Ni4S, (001) slab, around 10 angstroms thick, outermost nickel swapped out for copper by PBEsol -> work function 4.37 eV
Pd5Zr3 (space group P4/mmm, No. 123), neutral point defect Zr_Pd (site 2 of 3), cell size N_atoms = 32 by r2SCAN -> mean outward shift of the defect site's first shell of neighbours 0.072 Å, largest shift of a host atom 0.263 Å
CuIrBa2O6 (space group I4/m, No. 87), point defect K_Ba, 1 of 6 replaced by GAM (remark: not the ground state) -> density of states within about 0.4 eV of the Fermi level 0.702 states/eV per atom, spin polarisation near the Fermi level 3.55 %, net spin moment of the cell 3.826 μB, largest spin moment on one atom 1.235 μB
Zr3HfSe4H8 (space group R3m, No. 160) by PBEsol -> elastic constant C44 51.80 GPa, highest zone-centre vibration of the computed cell 1396 cm⁻¹, energy of mixing from HfSeH2 and ZrSeH2 in the R3m structure -0.528 meV/atom, Poisson's ratio (Hill average) 0.232, longitudinal speed of sound in a polycrystal 5.524 km/s, transverse speed of sound in a polycrystal 3.264 km/s
AlFe2Mn (space group F-43m, No. 216), neutral point defect V_Mn, cell size N_atoms = 32 by r2SCAN+rVV10 -> density of states within about 0.4 eV of the Fermi level 0.907 states/eV per atom, spin polarisation near the Fermi level -4.11 %, net spin moment of the cell 17.16 μB, largest spin moment on one atom 3.385 μB
Al3Ir (space group Pnma, No. 62) by r2SCAN (remark: doubtful: it relaxed to a cell whose proportions differ from the given one's by over 8%) -> density of states within about 0.4 eV of the Fermi level 0.186 states/eV per atom
lanthanum scandate (LaScO3) (space group P21/m, No. 11), neutral point defect Sc_La, cell size N_atoms = 30 by HISS -> theoretical widest gap near the Fermi level 5.940 eV, theoretical gap between filled and empty levels 5.940 eV [experimental value: undoped LaScO3 (Pnma): band gap = 6.0 eV (onset of optical conductivity)]
CsCl-type uranium arsenide, (1 1 0) surface plane, 14.6 Å slab by HSEsol -> work function 3.86 eV
HfCr2 (space group Fd-3m), neutral Hf vacancy, 24-atom cell, Hf-rich by PET-OMAD-S (machine-learned potential) -> formation energy 4.25 eV
WNbB (space group Cmcm, No. 63) by r2SCAN -> lattice constant a 3.261 Å, lattice constant b 14.95 Å, lattice constant c 3.178 Å, density 12.33 g/cm³, mean distance to the nearest neighbour 2.260 Å, shortest distance between two atoms 1.893 Å
Ir2Mo (space group I41/amd, No. 141) by r2SCAN+SOC (remark: doubtful: it includes the strain energy of another functional's geometry) -> formation energy -0.28 eV per atom
Ir2SrB2 (space group Fddd, No. 70), point defect Ga_B, 1 of 12 replaced by PET-OMat-S (machine-learned potential) -> substitution energy 0.76 eV
PtBaGe (space group P213, No. 198), point defect K_Ba, 12.5% K doping by optB88-vdW -> density of states within about 0.4 eV of the Fermi level 0.373 states/eV per atom
NiReMn2Y2Si4 (space group I-4, No. 82) by r2SCAN -> volume 16.3 Å³ per atom
Cu2BeGeS4 (space group C2, No. 5) by PBEsol (remark: doubtful: it relaxed to a cell whose proportions differ from the given one's by over 8%) -> mean electron effective mass 0.38 electron masses
Mn2PtNi5 (space group Pbam), neutral Mn vacancy, 32-atom cell by optPBE-vdW -> density of states within about 0.4 eV of the Fermi level 1.218 states/eV per atom, spin polarisation near the Fermi level 8.58 %, net spin moment of the cell 33.14 μB, largest spin moment on one atom 3.154 μB